Calculations on B27 titanium monosilicide(001) surface (film thickness 9.9 Å) with PBEsol yield a work function of 4.13 eV.

Calculations on SrAgSeF(100) surface (space group P4/nmm, tetragonal) (film thickness 6.3 Å) with PBEsol yield an electron affinity of 3.14 eV.

With PBEsol, we obtain for lithium nitride hydride(001) surface (space group I41/a, tetragonal) (film thickness 4.9 Å) an electron affinity of 1.42 eV.

With r2SCAN, we obtain for phosphorus substituting for oxygen (2-fold site) in monoclinic zinc tungstate (1/16 substitution) a substitution energy of 6.15 eV.

Calculations on CdHgSe2 (space group P3m1) with HSEsol yield a calculated widest gap near the Fermi level of 0.471 eV and a calculated gap between filled and empty levels of 0.471 eV.

Calculations on Pb3C2Ge(11-20) surface (space group P3m1, trigonal) (film thickness 5.9 Å) with PBEsol yield a surface energy of 0.06 J/m2.

With HSE06, we obtain for the (11-20) surface of In3Al2P2As3 (space group R3m) (8.3 Å film) an ionization energy of 5.68 eV.

With r2SCAN, we obtain for the (100) surface of Mn2Sb (space group P4/nmm) (3.9 Å film) (remark: not the ground state; doubtful: it includes the strain energy of another functional's geometry) a surface energy of 0.71 J/m2.

With HSE06@PBE, we obtain for SiC3 (space group R3m, rhombohedral) a calculated band gap of 2.37 eV.

With HSE06, we obtain for an atomically thin sheet of WTeS (space group C2/m, monoclinic) (thickness of 2 layers) a calculated band gap of 1.44 eV.

Calculations on a neutral vacant yttrium site in rock salt yttrium arsenide (space group Fm-3m, cubic) (32-atom cell, Y-rich growth conditions) with PBEsol yield a defect formation energy of 6.37 eV.

With PET-OMat-S (machine-learned potential), we obtain for ZrMoCN (space group P3m1) a volume of 11.2 Å³/atom.

With LDA, we obtain for germanium substituting for antimony in strontium hafnium antimonide SrHfSb2 (space group R-3m, rhombohedral) (1/14 substitution) (remark: doubtful: it includes the strain energy of another functional's geometry) a substitution energy of 0.63 eV.

Calculations on an atomically thin sheet of VPBr (space group P63mc, hexagonal) (1-layer slab) with PBE+D3(BJ) (remark: doubtful) yield a work function of 5.29 eV.

Calculations on carbon substituting for nitrogen (next to 3 Ti) in titanium tin nitride Ti3Sn3N8 (space group P-6, hexagonal) (4.17% C doping) with PBE yield a lattice constant a of 8.685 Å, a lattice constant c of 3.371 Å, a mean distance from the doped site to its 3 nearest neighbours of 2.010 Å and a change in volume per atom of 0.921 %.

With AM05, we obtain for diamond-cubic germanium(110) surface (8.1 Å film with H-terminated surfaces) an ionization energy of 4.35 eV.

With PBE, we obtain for intermetallic W2Mo(001) surface (space group Fmmm, orthorhombic) (film thickness 20.2 Å) a mean distance to the nearest neighbour of 2.716 Å, a distance between the film's outermost nuclei of 17.81 Å and a shortest distance between two atoms of 2.673 Å.

Calculations on KSbSe2 (space group P2/c) with PET-OMat-S+D3(BJ) (machine-learned potential) yield a volume of 31.4 Å³/atom. Measurements on KSbSe2 (P-1) find a volume of 30.48 Å³/atom (diffraction).

Calculations on HfZrC2 (space group R-3m) with PBEsol yield a lattice constant a of 3.280 Å, a lattice constant c of 16.07 Å, a density of 9.778 g/cm³, a mean distance to the nearest neighbour of 2.314 Å and a shortest distance between two atoms of 2.308 Å.

Calculations on an atomically thin sheet of GaSBr (space group Pmmn, orthorhombic) (1-layer slab) with r2SCAN yield a calculated smallest direct gap of 1.872 eV.

With PET-OMat-S (machine-learned potential), we obtain for a neutral Ta-on-Nb antisite in Ta2NbC3 (space group P-3m1) (24-atom cell, from the pure elements) a defect formation energy of -0.21 eV.

Calculations on LaYP2O8 (space group I-4m2) with LDA yield a calculated widest gap near the Fermi level of 5.331 eV and a calculated gap between filled and empty levels of 5.331 eV.

With PBEsol, we obtain for a neutral silicon-on-carbon antisite defect (site 2 of 3) in ordered Sn0.2Si0.8C (space group I-4m2, tetragonal) (simulation box of 50 atoms) a mean outward shift of the defect site's first shell of neighbours of 0.268 Å and a largest shift of a host atom of 0.268 Å.

Calculations on ordered In0.25Al0.5Ga0.25As0.75Sb0.25 (space group Cm, monoclinic) with HSE06 (remark: doubtful: it includes the strain energy of another functional's geometry) yield an energy of mixing from InGa3As3Sb and InAl3As3Sb in the Cm structure of 9.690 meV/atom.

With PBE, we obtain for body-centered cubic potassium(111) surface (film thickness 16.6 Å) a mean distance to the nearest neighbour of 4.474 Å, a distance between the film's outermost nuclei of 14.79 Å and a shortest distance between two atoms of 4.441 Å.

With AM05, we obtain for ordered Sn0.125Ge0.125Si0.75 (space group R3m, rhombohedral) a calculated widest gap near the Fermi level of 0.222 eV and a calculated gap between filled and empty levels of 0.222 eV.

With vdW-DF-C09, we obtain for ZrMoTe8 (space group P422) an energy of formation of -0.31 eV/atom.

With optB88-vdW, we obtain for TiW (space group Cmmm) (remark: doubtful: it includes the strain energy of another functional's geometry) an energy of formation of -0.02 eV/atom.

With PBEsol+D3(BJ), we obtain for an atomically thin sheet of GeAsSe (space group Pnna, orthorhombic) (thickness of 3 layers) (remark: doubtful) a hole mass (harmonic mean over directions) of 1.413 m_e.

Calculations on selenium substituting for nitrogen (site 2 of 6) in ordered Sc0.5Al0.5N (space group P3m1, trigonal) (1/18 substitution) with r2SCAN yield a lattice constant a of 3.324 Å, a lattice constant c of 16.04 Å, a mean distance from the doped site to its 4 nearest neighbours of 2.516 Å and a change in volume per atom of 3.338 %.

With PBE, we obtain for barium substituting for lead in fluorite-type lead fluoride (1/8 substitution) a calculated widest gap near the Fermi level of 4.555 eV and a calculated gap between filled and empty levels of 4.555 eV. Experimentally, undoped PbF2 (CaF2 type, Fm-3m) has a band gap of 5.0 eV (approximate).

With SevenNet-0 (machine-learned potential), we obtain for intermetallic MnFe6(100) surface (space group C2/m, monoclinic) (film thickness 13.3 Å) a surface energy of 1.77 J/m2.